Simulation summary

ordered Ba0.5Sr0.5O (R-3m, no. 166), -4.5% (0001) biaxial strain; PBEsol+D3(BJ) (remark: without LO-TO splitting); highest phonon wavenumber at q = 0 (without LO–TO splitting) 458 cm-1
1T-HfS2 (P-3m1), +1% biaxial strain in the (0001) plane, other dimensions held; PBE+D3(BJ) (remark: without LO-TO splitting); highest phonon wavenumber at q = 0 (without LO–TO splitting) 328 cm-1 [experiment: unstrained HfS2 (1T, P-3m1): highest zone-centre phonon = 337.4 cm⁻¹ (single crystal, 300 K, Raman scattering)]